Simulation summary

r²SCAN run on paraelectric lithium niobate finished: volume = 10.6 Å³ per atom; vs experimental value: volume = 10.29 Å³/atom (diffraction)
vdW-DF-cx run on Cd1 Pb3 S2 Se2 [R3m], -1.5% biaxial strain in the (11-20) plane finished: volume = 25.8 Å³ per atom
r²SCAN0 run on Al4 As1 In2 P1 Sb4 [Cm], +3.38% shear strain between [001] and [010] finished: theoretical band gap = 1.01 eV
GGA-PBEsol run on AlGa [Cmcm] finished: lowest optical phonon at the zone centre (negative if imaginary) = -56.60 cm⁻¹